Calculated properties

Calculations on an ultrathin sheet of VCoS2Br2 with LDA yield a largest spin moment on one atom of 1.524 μB. Calculations on WVO4 (No. 7) with PBE (remark: doubtful) yield a largest spin moment on one atom of 1.621 μB. With r2SCAN, we obtain for PdMnKF5 (No. 74) a largest spin moment on one atom of 4.550 μB. With PBE, we obtain for ilmenite cobalt titanate (-1.5% biaxial strain in the (10-10) plane) a largest spin moment on one atom of 2.427 μB, an energy relative to the unstrained cell of 3.767 meV/atom and a mean in-plane stress, positive in tension of -3.901 GPa. As measured, CoTiO3 (R-3) has an ordered moment of 3.08 μB (for Co, at 1.5 K, by neutron diffraction, on a powder). With PBEsol, we obtain for Ag5Pd5EuK (No. 35) a largest spin moment on one atom of 6.485 μB. Calculations on MnBaSb2 (No. 139) (at 0.5 GPa) with PBE0 yield a largest spin moment on one atom of 4.286 μB. Experimentally, MnBaSb2 (I4/mmm) has an ordered moment of 3.95 μB (for Mn, at 4 K, by neutron diffraction, on a single crystal). With LDA, we obtain for Cr2O3 (R-3c) a largest spin moment on one atom of 2.188 μB. In experiments on it, the ordered moment is 2.8 μB (for Cr, 4.2 K). Calculations on LuCoMnO4 (R3m) with PBE yield a largest spin moment on one atom of 3.623 μB. With PBE, we obtain for alpha-TeVO4 (P21/c) (+4.5% uniaxial strain along [100]) a largest spin moment on one atom of 0.991 μB, an energy relative to the unstrained cell of 6.214 meV/atom and a uniaxial stress, positive in tension of 3.560 GPa. Calculations on an ultrathin sheet of CoC2N2S2 (+3% uniaxial strain in its plane, at right angles to a shortest lattice vector) with HSE03 yield a largest spin moment on one atom of 0.916 μB. Calculations on CoCuLa4O8 (No. 65) with PBE+U yield a largest spin moment on one atom of 2.600 μB. Calculations on MgCr2O4 (magnesium chromite) (No. 141) with PBEsol+U yield a largest spin moment on one atom of 2.767 μB. In the lab, it shows an ordered moment of 1.63 μB (for Cr, neutron powder diffraction). Calculations on K4FeNi3F12 (Cmmm) with PBE+U yield a largest spin moment on one atom of 3.770 μB. Calculations on Zn2MnLi3Ge2 (No. 164) with PBE yield a largest spin moment on one atom of 3.600 μB. With PBE+U, we obtain for MnNiW2O8 (C2/m) a largest spin moment on one atom of 4.610 μB. With PBE, we obtain for Co9WV2 (No. 160) a largest spin moment on one atom of 0.000 μB. With HSE06, we obtain for NdSe (neodymium monoselenide) (No. 225) (on the lattice of NdTe) a largest spin moment on one atom of 3.377 μB. Experimentally, unstrained NdSe (cubic, Fm-3m) has an ordered moment of 1.57 μB (for Nd, 4.2 K). Calculations on Ti3VO8 (P-4m2) with r2SCAN yield a largest spin moment on one atom of 1.050 μB. Calculations on RuLaBa2O6 (No. 148) with mBJ yield a largest spin moment on one atom of 2.123 μB. When RuLaBa2O6 (P-1) is measured, the ordered moment is 1.96 μB (powder, for Ru, neutron diffraction). Calculations on LiCrSi2O6 (C2/c) (spins alternating (001) planes) with PBE yield a largest spin moment on one atom of 2.333 μB and an energy relative to the ferromagnetic start of -6.67 meV per Cr atom. In experiments on LiCrSi2O6 (P21/c), the ordered moment is 2.06 μB (for Cr, by neutron diffraction). With PBEsol, we obtain for ordered Ba0.5Sr0.5MnO3 (No. 187) (spins ferromagnetic) a largest spin moment on one atom of 2.668 μB. Calculations on Sn4Al4Co4Y (No. 139) with PBE yield a largest spin moment on one atom of 0.000 μB. Calculations on an ultrathin sheet of VSSe with PW91 yield a largest spin moment on one atom of 0.894 μB. Calculations on GaCoSr2O5 (No. 69) with r2SCAN yield a largest spin moment on one atom of 2.890 μB. With PBE+U, we obtain for Li4Cr3AlO8 (C2) a largest spin moment on one atom of 2.920 μB. Calculations on TlMn2K3 (No. 64) with PBE yield a largest spin moment on one atom of 3.930 μB. With PBE, we obtain for FeHfSb3 (No. 57) a largest spin moment on one atom of 1.270 μB. With PBE, we obtain for Y5Ni2Sb (I4/mcm) a largest spin moment on one atom of 0.000 μB. Calculations on MoOS (No. 216) (+3.6% shear strain between [001] and [110]) with PBE0@PBE yield a largest spin moment on one atom of 1.699 μB. Calculations on an ultrathin sheet of GaCrS2Cl2 (on the lattice of CrGaS2Br2) with HSE06 yield a largest spin moment on one atom of 2.995 μB. With PBE, we obtain for PtFeSi (No. 43) a largest spin moment on one atom of 2.200 μB. With LDA, we obtain for GaFe3O6 (No. 146) a largest spin moment on one atom of 3.630 μB.